First-principles data

When Ga3 Mo1 N20 O56 in #1 is calculated with r²SCAN+rVV10, the theoretical band-gap energy is 0.4 eV.
We ran r²SCAN+rVV10 on FeB-type zirconium monogermanide and found that its theoretical band-gap energy is 0.0 eV. As measured, ZrGe (Pnma) has a band gap of 0 eV (metallic, no gap).
When cobalt dititanate in #63 is calculated with DFT-HSE06, the theoretical band-gap energy is 3.2 eV.
When barium mercury tin oxide (Ba₄HgSn₁₁O₁₆) in #6 is calculated with r²SCANh, the theoretical band-gap energy is 1.8 eV.
When La16RePd15Sb32 in I-42m is calculated with r²SCAN+rVV10, the theoretical band-gap energy is 0.0 eV.
When Ag16 Ge8 Mg7 O32 Sn1 in #82 is calculated with DFT-HSE06, the theoretical band-gap energy is 0.7 eV.
When the Ca-Pb-Bi compound Ca₁₀Pb₃Bi₃ in #189 is calculated with r²SCAN+rVV10, the theoretical band-gap energy is 0.0 eV.
We ran DFT-r2SCAN on scandium tin telluride (ScSnTe₃) in #11 and found that its theoretical band-gap energy is 0.0 eV.
We ran DFT-HSE06 on Sr2AlSbO6 in Fm-3m and found that its theoretical band-gap energy is 4.1 eV.
When Ag1 Ga1 Se1 Te1 in #9 is calculated with DFT-HSE06, the theoretical band-gap energy is 1.3 eV.
We ran DD-r²SCANH with spin-orbit coupling on fergusonite lutetium niobate and found that its theoretical band-gap energy is 6.0 eV.
We ran DFT-r2SCAN on Ta2V3Mn in P63/mmc and found that its theoretical band-gap energy is 0.0 eV.
When bismuth tin telluride (Bi₂Sn₂Te₅) in #164 is calculated with DFT-HSE06, the theoretical band-gap energy is 0.6 eV.
When cesium hexachlorozirconate in #225 is calculated with DFT-HSE06, the theoretical band-gap energy is 5.0 eV. In the lab, Cs2ZrCl6 (Fm-3m) shows an optical gap of 4.77 eV (nanostructure, UV-visible absorption onset).
We ran DFT-HSE06 on Ag16Cd8PdSi7O32 in P1 and found that its theoretical band-gap energy is 1.2 eV.
We ran DFT-HSE06 on OsPdSb6 in Pn-3 and found that its theoretical band-gap energy is 0.0 eV.